L12 TiPt3 (space group Pm-3m), (111) surface, 9.0 Å film by DFT-PBEsol -> work function φ 5.36 eV [observed: work function 5.02 eV (single crystal, (111) face, ultraviolet photoelectron spectroscopy)]
Si3GeC2 (space group Cc), (010) surface, 5.0 Å film by HSEsol -> work function φ 5.33 eV
NiPt (space group R-3m), (10-10) facet, 6.2 Å film by DFT-PBEsol (remark: doubtful) -> work function φ 5.23 eV
SbScSe2Te (space group R3m), sheet, 2 layers by DFT (LDA) (remark: doubtful) -> work function φ 3.97 eV
CoPd, (100) film, about 8 Å thick ({110} on the underlying cubic axes) by DFT-r2SCAN -> work function φ 4.40 eV
FeRu (space group Fd-3m), (0 0 1) facet, 5.5 Å film by DFT-PBEsol (remark: not the ground state) -> work function φ 4.86 eV
MnNbC2 (space group P63/mmc), (10-10) surface, 9.8 Å film by DFT-PBEsol (remark: doubtful) -> work function φ 4.44 eV
Al2TeSe, Hg substituting for Al (next to 1 Al and 3 Te) in a sheet, 1 in 18 by DFT-PBE (remark: doubtful) -> work function φ 5.26 eV
TiNiAl4 (space group Amm2), (010) surface, 7.8 Å film by DFT-PBEsol -> work function φ 4.27 eV
TiSnS2Se2, sheet by DFT-PBE (remark: doubtful) -> work function φ 5.82 eV
CeIr2P2 (space group P4/nmm), (1 0 0) facet, 6.2 Å film by DFT-PBEsol -> work function φ 4.04 eV
metallic silver (Ag), (111) film, about 12 Å thick, with Au for the outermost Ag by DFT-PBEsol -> work function φ 5.09 eV